CaIn2As2 [R-3m]; LDA; formation energy -0.62 eV/atom
rhombohedral Al1 B2 Ga2 P5 [R3m, No. 160]; r2SCAN; volume 16.8 Å³/atom
orthorhombic Mo1 Te2 [Pnnm, No. 58]; optB88-vdW; volume 25.1 Å³/atom; vs experiment: Mo1 Te2 (P63/mmc): volume 24.96 Å³/atom (diffraction)
orthorhombic Al3 As1 P2 [Imm2, No. 44], (001)-plane biaxial strain: +0.8%; r2SCAN; lowest optical phonon at the zone centre (negative if imaginary) 121.4 cm⁻¹; mean lattice thermal conductivity at 300 K 50.70 W/(m K); mean lattice thermal conductivity at 300 K with a single isotope of each element 50.70 W/(m K)
trigonal S4 Se6 Sn4 Ti1 [P3m1, No. 156]; rVV10; computed band gap 0.22 eV
trigonal As1 Ba1 O6 Rh1 [P312, No. 149]; PBEsol; formation energy -1.54 eV/atom
monoclinic Cl1 S1 Sb1 [C2/m, No. 12]; mBJ; computed band gap 1.93 eV
CsKPdH2 [I4mm]; PBEsol; formation energy -0.23 eV/atom